MoP2V in Imm2, #44 was studied in r2SCAN, where its room-temperature resistivity equals 24 micro-ohm cm.
Within PBEsol, BBaLiO3 in C2/m, #12 (remark: without LO-TO splitting) is found to have a highest Γ-point phonon frequency of 1210 1/cm.
Within r2SCAN, NaSbSe2 in R-3m, #166 is found to have a lowest optical-branch frequency at the BZ center (negative for an imaginary mode) of 48.07 1/cm.
Within PBEsol, LaRu2Ga3 in P6/mmm is found to have a lowest optical-branch frequency at the BZ center (negative for an imaginary mode) of 94.85 1/cm, a phonon resistivity ρph perpendicular to c at T = 300 K of 63.26 micro-ohm cm, a phonon-limited electrical resistivity ρc at 300 K of 22.75 micro-ohm cm, an electron-phonon coupling strength λ of 0.558 and a mean free path of electrons at 300 K of 4.524 nm.
Within rigid-ion Morse (force field), ramsdellite titanium dioxide is found to have an atomic volume of 11 Å^3/atom. In experiments on it, the volume is 11.43 Å³/atom (diffraction).
TaNi2 in Fd-3m was studied in LDA, where its atomic volume equals 12 Å^3/atom. As measured, TaNi2 (I4/mmm) has a volume of 13.23 Å³/atom (diffraction).
Within rVV10, Nb4S7Te in P3m1, #156 is found to have a bulk modulus of 41 GPa.
Within r2SCAN, MgNi2Ti in Fm-3m, #225 is found to have a formation energy per atom of -0.3 eV/atom.